Calculated properties

Within PBEsol, MoSeTe (space group P-6m2) is found to have a computed band gap of 0.58 eV.
Within LAK, Li2Fe2PAs (space group P4mm, No. 99) (spins alternating (100) planes) is found to have a density of states within about 0.4 eV of the Fermi level of 0.500 states/eV per atom and a largest spin moment on one atom of 2.359 μB.
Within optB88-vdW, Ta5Nb (space group Pmmm) is found to have a formation energy of 0.17 eV per atom.
wurtzite aluminum antimonide was studied in PBE, where its density equals 4.083 g/cm³, its mean distance to the nearest neighbour equals 2.696 Å, its lattice constant a equals 4.394 Å, its lattice constant c equals 7.234 Å and its mean distance from the Al site to its 4 nearest neighbours equals 2.698 Å. When AlSb (cubic, F-43m) is measured, the density is 4.26 g/cm³ (298 K).
ordered In0.4Ga0.6P (space group R3m, No. 160) (at 4 GPa) was studied in PBEsol, where its lowest optical phonon at the zone centre (negative if imaginary) equals 38.83 cm⁻¹.
Within PBEsol, ordered Ca3P0.5As1.5 (space group R-3m, No. 166) is found to have a hole mass (harmonic mean over directions) of 0.629 m_e, a shear modulus (Hill average) of 17.28 GPa, a Young's modulus (Hill average) of 45.29 GPa, an elastic constant C11 of 59.76 GPa and an elastic constant C12 of 27.92 GPa.
A 2D sheet of LaYGeI2 was studied in PBEsol, where its lattice constant a equals 4.297 Å, its mean distance to the nearest neighbour equals 3.044 Å and its height between the outermost atoms equals 7.238 Å.
Zr3Bi (space group P6_3/mmc, No. 194) was studied in r²SCAN, where its density of states within about 0.2 eV of the Fermi level equals 1.190 states/eV per atom.
Ti2Ta2Ru5Al (space group Amm2) (+2% uniaxial strain along [001]) was studied in r²SCAN, where its lattice constant a equals 3.090 Å, its lattice constant b equals 4.339 Å, its lattice constant c equals 22.25 Å, its density equals 11.03 g/cm³, its mean distance to the nearest neighbour equals 2.653 Å and its shortest distance from Ru to its first shell of neighbours equals 2.642 Å.
carbon dioxide (CO2) (space group P3_221, No. 154) (at 10 GPa) was studied in HSE06@PBE, where its computed band gap equals 8.72 eV.
cubic SrTiO3 (space group Pm-3m) (+2.25% shear strain between [110] and [001]) was studied in PBEsol0, where its computed smallest direct gap equals 4.251 eV. In experiments on unstrained SrTiO3 (Pm-3m), the smallest direct gap is 3.74 eV (photoelectrolysis quantum efficiency).
Within r²SCAN, BaYCu2O5 (space group P4/mmm, No. 123) (-0.75% biaxial strain in the (001) plane) is found to have a volume of 12.2 Å³ per atom.
Within PBEsol, a 2D sheet of VSnS4 is found to have a formation energy of -0.57 eV per atom.
ordered Sc0.5Ga0.5N (space group R-3m, No. 166) (on the lattice of ScAlN2) was studied in PBE, where its shear modulus (Hill average) equals 151.9 GPa, its Young's modulus (Hill average) equals 381.6 GPa, its elastic constant C11 equals 492.0 GPa, its elastic constant C12 equals 162.7 GPa and its elastic constant C13 equals 132.4 GPa.
ordered GeS1.6Se0.4 (space group P-3m1, No. 164) was studied in PBE+D3(BJ), where its formation energy equals -0.30 eV per atom.
Within optB88-vdW, Hf2Zr3Ti3Si8 (space group Pmm2, No. 25) (remark: doubtful: it includes the strain energy of another functional's geometry) is found to have a formation energy of -0.45 eV per atom.
Within PBEsol, La3SiI5 (space group P-1, No. 2) (remark: doubtful) is found to have a hole mass (harmonic mean over directions) of 0.831 m_e.
TaNbAsP (space group Imm2, No. 44) (-1.5% uniaxial strain along [100]) was studied in PBEsol, where its longest distance from P to its first shell of neighbours equals 2.540 Å and its mean transverse strain equals 0.492 %.
Within CHGNet 0.3.0 (machine-learned potential), ordered CdSe0.4Te0.6 (space group I-4m2, No. 119) (+3.6% shear strain between [110] and [001]) is found to have an energy relative to the unstrained cell of 0.435 meV/atom and a shear stress of 0.102 GPa.
MnFeCo2 (space group P4mm, No. 99) (+1% uniaxial strain along [100]) was studied in r²SCAN, where its net magnetic moment equals 2.29 μB per atom.
Within rVV10, Hf3Si4C3Ge4 (space group R3m, No. 160) is found to have a volume of 17.4 Å³ per atom.
Within PBE, a 2D sheet of MnBiGaTe4 (on the lattice of MnBiInTe4) is found to have a net magnetic moment of 0.66 μB per atom.
Within PET-OMat-S (machine-learned potential), AsSbSeTe2 (space group Imm2, No. 44) is found to have a lowest optical phonon at the zone centre (negative if imaginary) of -65.03 cm⁻¹.
wurtzite copper(I) chloride was studied in PET-OMAD-S (machine-learned potential), where its volume equals 18.5 Å³ per atom. Experiment gives CuCl (P63mc) a volume of 21.25 Å³/atom (diffraction).
Within r²SCAN, CdMnTe2 (space group Pm, No. 6) is found to have a formation energy of -0.58 eV per atom.
Within TPSS, Sc3Co2Si3 (space group Cmcm, No. 63) is found to have a density of states within about 0.4 eV of the Fermi level of 0.666 states/eV per atom.
ordered Hf0.5Zr0.5Se2 (space group P2_1/m, No. 11) (-1% uniaxial strain along [100]) was studied in SevenNet-l3i5 (machine-learned potential), where its energy relative to the unstrained cell equals 0.444 meV/atom and its uniaxial stress, positive in tension equals -0.607 GPa.
Within PBE, Li2TaNbO6 (space group R3, No. 146) (+1.5% biaxial strain in the (0001) plane) is found to have a computed band gap of 3.49 eV.
Nb2PtPdSi2 (space group Pmn2_1, No. 31) (+1% biaxial strain in the (001) plane) was studied in PET-OMat-S (machine-learned potential), where its energy relative to the unstrained cell equals 3.186 meV/atom and its mean in-plane stress, positive in tension equals 3.283 GPa.
Within PBE, a 2D sheet of WReO6 (remark: doubtful) is found to have a density of states within about 0.2 eV of the Fermi level of 0.250 states/eV per atom.
WMoO4 (space group P-6m2) (+0.5% uniaxial strain along [1-100]) was studied in PET-MAD-S 1.6+D3(BJ) (machine-learned potential), where its volume equals 11.6 Å³ per atom.
Within PBEsol, KLiTa2O6 (space group R32) (at 3 GPa) is found to have a lattice constant a of 5.444 Å, a lattice constant c of 13.69 Å, a density of 7.148 g/cm³, a mean distance to the nearest neighbour of 2.054 Å, a shortest distance from O to its first shell of neighbours of 1.963 Å and a longest distance from O to its first shell of neighbours of 1.994 Å.